Simulation summary

compound  symmetry  system  theory  remark  result  expt.
SrPt3B  P4mm  with the lattice vectors of CaPt3B  SCAN  -  calculated band gap 0.00 eV  -
HfTa3  Fm-3m  -  r2SCAN  -  volume 18.9 Å³/atom  -
SrPtCuGa2  P4/nmm  -  OFR2  doubtful  density of states within about 0.2 eV of the Fermi level 0.484 states/eV per atom  -
AlB2-type YSi2  -  uniaxial strain ε = -2% along [0001]  PBEsol  -  volume 18.4 Å³/atom  unstrained YSi2 (P6/mmm): volume = 17.53 Å³/atom (diffraction)
VIr2Zn  P4/mmm  -  MACE-MPA-0 (machine-learned potential)  -  volume 14.0 Å³/atom  -
wurtzite CdO  -  uniaxial strain ε = +1% along [11-20]  PET-OMat-S (machine-learned potential)  -  energy relative to the unstrained cell 0.313 meV/atom; uniaxial stress, positive in tension 0.567 GPa  -
MoCuCo  P2_1/m  -  HSE06  -  density of states within about 0.2 eV of the Fermi level 0.229 states/eV per atom  -
Rb2PtC6N6  P-31m  -  r2SCAN  -  elastic Debye temperature 148.8 K  -
Ba2CuO2F2  I4/mmm  -  PBEsol  -  density of states within about 0.2 eV of the Fermi level 0.106 states/eV per atom  -
H4MnO2Cl2  C2/m  -  mBJ  not the ground state  net moment 0.56 μB/atom  -
Ta2MnS2Se4  P3m1  spins alternating (0001) planes  rev-vdW-DF2  -  calculated band gap 0.00 eV  -
Mn3NbZn8  P3m1  at 10 GPa  MACE-MPA-0 (machine-learned potential)  -  volume 13.4 Å³/atom  -
BeCdZnSe3  Imm2  -  PET-OMAD-S (machine-learned potential)  -  shear modulus (Hill average) 26.26 GPa; Young's modulus (Hill average) 69.06 GPa; Poisson's ratio (Hill average) 0.315; longitudinal speed of sound in a polycrystal 4.284 km/s; transverse speed of sound in a polycrystal 2.227 km/s; elastic Debye temperature 264.2 K  -
Tl2S5  C2/m  -  PET-MAD-S 1.6 (machine-learned potential)  -  volume 24.9 Å³/atom  Tl2S5 (P212121): volume = 25.97 Å³/atom (diffraction)
MgFe2B2  I4/mmm  -  PBEsol  not the ground state  density of states within about 0.2 eV of the Fermi level 0.476 states/eV per atom; spin polarisation near the Fermi level -52.03 %; shear modulus (Hill average) 87.76 GPa; Young's modulus (Hill average) 230.4 GPa; elastic constant C11 262.5 GPa; elastic constant C12 217.6 GPa  -
MnC2N2S2  C2/m  spins up-up-down  B3PW91  -  largest spin moment on one atom 4.456 μB; energy relative to the parallel start -33.39 meV per Mn atom  MnC2N2S2 (C2/m): ordered moment = 4.02 μB (for Mn, at 1.5 K, by neutron diffraction, on a powder)